Computed values

When As2 S1 Se2 in Pmn21, #31 is calculated with HSE06+D3, the formation energy is -0.08 eV per atom. When Ga1 Li5 in P-3m1, #164 is calculated with GGA-PBE, the formation energy is -0.15 eV per atom. Experiment gives AlPO4 (berlinite, P3121) a formation enthalpy of -1733.9 kJ/mol (single crystal, 298 K). When AlPO4 in Cc is calculated with r2SCAN0, the formation energy is -2.93 eV per atom. When K3Se2Cl in P-62m is calculated with HSEsol, the formation energy is -1.33 eV per atom. When Au1 Ga2 Pd2 Sr1 in Cmmm, #65 is calculated with r²SCAN, the formation energy is -0.71 eV per atom. When As2 Sn1 Te4 in R-3m, #166 is calculated with r2SCAN+rVV10, the formation energy is -0.06 eV per atom. We ran HSE on In1 Na1 Se2 in I-42d, #122 and found that its formation energy is -0.95 eV per atom. We ran r²SCAN on Pd3 S2 Tl3 in P-3m1, #164 and found that its formation energy is -0.33 eV per atom. As measured, Cs1 H1 (Fm-3m) has a formation enthalpy of -54.2 kJ/mol (at 298 K, from a table of recommended values). When Cs1 H1 in Ibam, #72 is calculated with r²SCAN, the formation energy is -0.21 eV per atom. When O4 Tl3 V1 in Pmc21, #26 (no spin) is calculated with r²SCAN, the formation energy is -1.68 eV per atom. When Fe1 Ir2 Na1 O8 in P2, #3 is calculated with r2SCAN+U, the formation energy is -1.10 eV per atom. We ran r2SCAN+D4 on P2 S16 in Cm, #8 and found that its formation energy is 0.07 eV per atom. When Al1 Na1 Te2 in I4/mcm, #140 is calculated with r2SCAN+rVV10, the formation energy is -0.81 eV per atom. When F5 Mn1 Rb2 in P4/mmm, #123 is calculated with HSE, the formation energy is -2.89 eV per atom. When Sr3Fe2O5 in Immm is calculated with r2SCAN+U+rVV10, the formation energy is -2.48 eV per atom. We ran r²SCAN on Nb2V3Ir in P63/mmc and found that its formation energy is -0.37 eV per atom. When Co1 Os1 Sb4 in C2/m, #12 is calculated with r²SCAN, the formation energy is -0.06 eV per atom. We ran BEEF-vdW on Ni1 P1 Th1 in I41md, #109 and found that its formation energy is -1.22 eV per atom. Measurements on TiO2 (rutile, P42/mnm) find a formation enthalpy of -912 kJ/mol (298 K). We ran r2SCAN+rVV10 on baddeleyite-type TiO2 in P21/c, #14 and found that its formation energy is -3.35 eV per atom. We ran r²SCAN on K2 Na3 O4 Tl1 in P21/m, #11 and found that its formation energy is -1.33 eV per atom. When Fe1 Li2 N2 in Ibam, #72 (no spin) is calculated with r²SCAN, the formation energy is -0.34 eV per atom. When Ce1 Ni1 Sb1 in P63/mmc, #194 is calculated with r²SCAN, the formation energy is -0.90 eV per atom. We ran r2SCAN+U on Cs2 F14 Fe1 Sr1 Zr2 in Amm2, #38 and found that its formation energy is -3.69 eV per atom. We ran r2SCAN+U on Cr1 Mg1 O4 Si1 in Imma, #74 and found that its formation energy is -2.69 eV per atom. When TlI (Cmcm) is measured, the formation enthalpy is -123.8 kJ/mol (298 K). When yellow TlI is calculated with r2SCAN+rVV10, the formation energy is -0.72 eV per atom. We ran r²SCAN on ZnIr2Te4 in Fd-3m and found that its formation energy is -0.36 eV per atom. Experiment gives Cl4 Pa1 (I41/amd) a formation enthalpy of -1043.1 kJ/mol (298 K). When Cl4 Pa1 in I41/amd, #141 is calculated with r2SCAN+rVV10, the formation energy is -2.29 eV per atom. We ran r²SCAN on Co2 Sn1 U2 in Pbam, #55 and found that its formation energy is -0.15 eV per atom. We ran HSE on Cd2F in P-3m1 and found that its formation energy is -0.90 eV per atom. We ran r²SCAN on Bi2 Eu1 in I41/amd, #141 and found that its formation energy is -0.72 eV per atom. When Au1 Cl3 Cs1 in P-421c, #114 is calculated with r2SCAN+rVV10, the formation energy is -1.25 eV per atom. As measured, Fe1 H1 O2 (goethite, Pnma) has a formation enthalpy of -558.98 kJ/mol (298 K). We ran r2SCAN+U+rVV10 on Fe1 H1 O2 in Cmc21, #36 and found that its formation energy is -1.44 eV per atom.